First-principles data

rhombohedral BaS6Ti3 (space group R-3, #148) was studied in DFT-LDA, where its mean atomic volume equals 22.1 Å^3/atom.
tetragonal BrClPb (space group P4/nmm, #129) was studied in DFT (r2SCAN), where its mass per unit volume equals 6.34 g/cm3 and its decomposition energy ΔE_d (compound minus competing phases) equals 42 meV/atom.
Within r2SCAN+D4, LiSc(CN2)2 (space group R-3m) is found to have a formation energy from the elements of -0.82 eV per atom.
Within DFT (r2SCAN), cubic IrO3Sr is found to have a mass per unit volume of 8.77 g/cm3, a decomposition energy ΔE_d (compound minus competing phases) of 143 meV/atom, a cohesive energy E_c of 5.19 eV per atom and a density of states at the Fermi energy of 0.49 per eV per atom.
TeO2 (space group I212121) was studied in DFT (r2SCAN), where its mean atomic volume equals 16.7 Å^3/atom. When TeO2 (P41212) is measured, the volume is 14.70 Å³/atom (diffraction).
KLaCd2O4 (space group P-3m1) was studied in DFT (r2SCAN), where its conduction-band effective mass equals 0.34 m_e.
Within r2SCAN+rVV10, SmOI (space group P4/nmm) is found to have an interlayer slip barrier per unit area of 5.06 meV Å⁻² and a sliding barrier ΔE_slide (larger value if there are two inequivalent gaps) of 5.06 meV Å⁻².
monoclinic LiN3Na2O9 (space group Cc, #9) was studied in DFT (r2SCAN), where its total (electronic + ionic) dielectric constant equals 6.6.
Cs2MoO2S2 (space group C2/c) was studied in r2SCAN+rVV10 (remark: without LO-TO splitting), where its highest optical phonon frequency at Γ equals 887 cm^-1.
Mg3Ga4Se6S3 (space group P-3m1) was studied in r2SCAN+rVV10, where its mean atomic volume equals 22.4 Å^3/atom.
Within DFT (r2SCAN), tetragonal Nb4Ru4TcY (space group P4/mmm, #123) is found to have a mass per unit volume of 9.55 g/cm3, a decomposition energy ΔE_d (compound minus competing phases) of 13 meV/atom, a cohesive energy E_c of 6.46 eV per atom and a density of states at the Fermi energy of 0.55 per eV per atom.
Within r2SCAN+rVV10, RbSnBr3 (space group Imma) is found to have a mass per unit volume of 4.01 g/cm3, a decomposition energy ΔE_d (compound minus competing phases) of 38 meV/atom and a cohesive energy E_c of 3.05 eV per atom.